First-principles data

formula & space group & case & theory & result & measured \\
\hline
cubic titanium & No. 225 & - & MS2 & near-Fermi-level density of states (DOS, window half-width ≈ 0.2 eV) 1.565 states/eV per atom; mean carrier speed at the Fermi energy 3.438 10⁵ m/s & - \\
trigonal Zr2NbCN2 & No. 164 & at the lattice parameters of Zr2VCN2 & LAK & near-Fermi-level density of states (DOS, window half-width ≈ 0.2 eV) 0.276 states/eV per atom & - \\
fcc iridium & No. 225 & under +4.5% shear between [001] and [110] & PBEsol & near-Fermi-level density of states (DOS, window half-width ≈ 0.2 eV) 0.906 states/eV per atom; mean carrier speed at the Fermi energy 7.864 10⁵ m/s; free-carrier plasma energy averaged over all directions 10.77 eV; orientation-averaged ρλ product 3.649 10⁻¹⁶ Ω m²; energy difference ΔE with respect to the unstrained lattice 25.98 meV/atom; τ 13.18 GPa & Ir (Fm-3m): product of resistivity and mean free path 3.8 10⁻¹⁶ Ω m² (film, 295 K, by Fuchs' model, Fuchs-Sondheimer fit of resistivity against thickness) \\
orthorhombic WTaC2 & No. 25 & - & PBEsol & near-Fermi-level density of states (DOS, window half-width ≈ 0.2 eV) 0.606 states/eV per atom; mean carrier speed at the Fermi energy 3.697 10⁵ m/s; free-carrier plasma energy averaged over all directions 5.095 eV; orientation-averaged ρλ product 8.285 10⁻¹⁶ Ω m² & - \\